titanite-type CaAlSiO4F: theory against experiment

### Formation energy
| source | value | notes |
|---|---|---|
| SevenNet-l3i5 (machine-learned potential) | -3.153 eV/atom | calculated |
| r2SCAN | -3.435 eV/atom | calculated |
| r²SCAN0 | -3.507 eV/atom | calculated |
| PBEsol+D3 | -3.33 eV/atom | calculated |
| r²SCAN+D3(BJ)-ATM | -3.47 eV/atom | calculated |
| SevenNet-0+D3(BJ) (machine-learned potential) | -3.256 eV/atom | calculated |
| r²SCANh | -3.465 eV/atom | calculated |
| HSE06 | -3.278 eV/atom | calculated |
| PBEsol | -3.222 eV/atom | calculated |
| mBEEF | -3.453 eV/atom | calculated |
| expt. | -2733 kJ/mol, or -3.541 eV/atom | formation enthalpy, 298.15 K, thermodynamic retrieval using the calorimetric entropy |
| expt. | -2728 kJ/mol, or -3.534 eV/atom | formation enthalpy, 298.15 K, thermodynamic retrieval using the calorimetric entropy |

### Volume
| source | value | notes |
|---|---|---|
| mBEEF | 10.93 Å³/atom | calculated |
| r²SCAN+D3(BJ)-ATM | 10.68 Å³/atom | calculated |
| r²SCAN0 | 10.59 Å³/atom | calculated |
| SevenNet-0+D3(BJ) (machine-learned potential) | 10.86 Å³/atom | calculated |
| PBE0 | 10.8 Å³/atom | calculated |
| PBEsol+D3 | 10.63 Å³/atom | calculated |
| r2SCAN | 10.76 Å³/atom | calculated |
| SevenNet-l3i5 (machine-learned potential) | 11.13 Å³/atom | calculated |
| PBEsol | 10.78 Å³/atom | calculated |
| r²SCANh | 10.69 Å³/atom | calculated |
| HSE06 | 10.81 Å³/atom | calculated |
| expt. | 10.75 Å³/atom | diffraction |